Band gap: theory against experiment

zincblende MgTe: lab: 3.4 eV (zincblende, direct, low temperature); 3.6 eV | calculated: mBJ 3.48 eV; GW (G₀W₀@PBEsol) 3.59 eV; PBE0 3.80 eV
RhGe4 (P3121): lab: 0 eV (hexagonal, a metal, no gap) | calculated: DFT-PBEsol 0.00 eV; DFT-r2SCAN 0.00 eV; DFT-HSE06 0.00 eV
half-Heusler GdPdBi: lab: 0.07 eV (polycrystal, thermal activation of resistivity above room temperature); 0.08 eV (polycrystal, Arrhenius slope of high-temperature resistivity) | calculated: PBE0 0.91 eV; DFT (LDA) 0.18 eV; DFT-r2SCAN 0.23 eV
cubic AlP: lab: 2.41 eV (zincblende, 298 K, indirect); 2.42 eV (zincblende, 300 K, indirect) | calculated: GW (G₀W₀@HSE06) 2.85 eV; GW (G₀W₀@r2SCAN) 2.65 eV; DFT-PBEsol 1.45 eV
Cr2GaC MAX phase: lab: 0 eV (Cr2AlC type, a metal, no gap) | calculated: DFT-PBEsol 0.00 eV; DFT (LDA) 0.00 eV; DFT-r2SCAN 0.00 eV
MnPS3 (C2/m): lab: 3.0 eV (monoclinic) | calculated: mBJ 1.84 eV; PBE0 3.48 eV; DFT-HSE06 2.94 eV
layered perovskite Sr2MoO4: lab: 0 eV (a metal, no gap) | calculated: DFT-PBE 0.00 eV; DFT-PBEsol 0.00 eV; DFT-HSE06 0.00 eV
C14 FeBe2 (P63/mmc): lab: 0 eV (a metal, no gap) | calculated: DFT-r2SCAN 0.00 eV; DFT-PBEsol 0.00 eV; DFT-PBE 0.00 eV
LaPt2Ge2 (P21/c): lab: 0 eV (a metal, no gap) | calculated: DFT-r2SCAN 0.00 eV
LuRh4B4 (I41/acd): lab: 0 eV (body-centred tetragonal, a metal, no gap) | calculated: DFT-r2SCAN 0.00 eV
orpiment (As2S3): lab: 2.5 eV (monoclinic); 2.6 eV (monoclinic); 2.7 eV (monoclinic alpha (orpiment), optical absorption) | calculated: GW (G₀W₀@HSE06) 3.00 eV; DFT-r2SCAN 2.30 eV; DFT (LDA) 1.70 eV
EuPd2Sb2 (P4/nmm): lab: 0 eV (metallic, no gap) | calculated: DFT-r2SCAN 0.00 eV; DFT-HSE06 0.00 eV